{"formula": "HgBr2", "sg": "Cmc21", "measured": "volume = 32.73 Å³/atom (diffraction)", "xc": "r2SCAN+D3(BJ)", "cell volume per atom [Å³/atom]": 32.2}
{"formula": "Fe4TiSi3", "sg": "P4/mmm", "case": "+1% biaxial strain in the (001) plane", "xc": "r²SCAN", "lattice parameter a [angstrom]": 3.966, "lattice constant c [angstrom]": 5.525, "ρ_calc [g/cm³]": 6.794, "⟨dNN⟩ [angstrom]": 2.402, "shortest Ti–neighbor distance in the first coordination shell [angstrom]": 2.446, "distance from titanium to the furthest atom in its first coordination sphere [angstrom]": 2.446}
{"formula": "Rh4InAl3", "sg": "P4/mmm", "xc": "PET-OMAD-S (machine-learned potential)", "remark": "without LO-TO splitting", "highest optical phonon frequency at Γ [cm-1]": 343}
{"formula": "Ta3Co3Al2", "sg": "R32", "xc": "PBEsol", "E_form [eV per atom]": -0.20}
{"formula": "cubic CoFe2Ge", "sg": "F-43m, No. 216", "case": "-1% strain applied along the [001] axis", "xc": "PET-OMat-S (machine-learned potential)", "cell volume per atom [Å³/atom]": 11.6}
{"formula": "Ni", "case": "+1.5% strain applied along the [111] axis", "measured": "unstrained Ni (Fm-3m): volume = 10.94 Å³/atom (293 K, diffraction)", "xc": "MEAM (force field)", "cell volume per atom [Å³/atom]": 11.0}
{"formula": "monoclinic MoSeTe", "sg": "C2/m, No. 12", "xc": "r2SCAN+D3(BJ)", "N(E) within ~0.2 eV of EF [states/eV per atom]": 0.276, "energy per atom referenced to the P1 structure [meV/atom]": -53.48}
{"formula": "trigonal ReTiSTe3", "sg": "P3m1, No. 156", "xc": "r2SCAN+rVV10", "N(E) within ~0.2 eV of EF [states/eV per atom]": 0.560}